Calculated properties

- monoclinic Cs3CuO3 [C2/m, no. 12]: r²SCAN E_f -1.12 eV/atom
- rhombohedral SbF3 [R-3, no. 148]: DD-r2SCANH with spin-orbit coupling theoretical band gap Eg 8.28 eV; vs measured: SbF3 (Ama2): optical gap 4.3 eV (UV-vis-NIR absorption edge)
- Ba2FeWO6 double perovskite [Fm-3m, no. 225]: r²SCAN site magnetic moment (max.) 3.64 Bohr magnetons, magnetic polarization J 0.35 T, abs((N_↑ − N_↓)/(N_↑ + N_↓)) at EF 100 %; vs measured: Ba2FeWO6 (I4/m): ordered moment 3.49 μB (for Fe, 10 K, neutron powder diffraction)
- trigonal LaMgAuP2 [P3m1, no. 156]: HSE theoretical band gap Eg 0.84 eV
- orthorhombic SrBiO2Br [Cmcm, no. 63]: r2SCAN+rVV10 bulk modulus 47 GPa, G 25 GPa, Young modulus 65 GPa
- tetragonal TlCu2Se2 [I4/mmm, no. 139]: HSEsol density ρ 8.06 g cm⁻³, energy above the convex hull of competing phases 12 meV atom⁻¹
- hexagonal La3Pd3AsP2 [P6_3/mmc, no. 194]: r²SCAN E_f -1.42 eV/atom
- orthorhombic Ca4InBr2Cl [Cmmm, no. 65]: r2SCAN+rVV10 net magnetic moment μ 0.00 μB per atom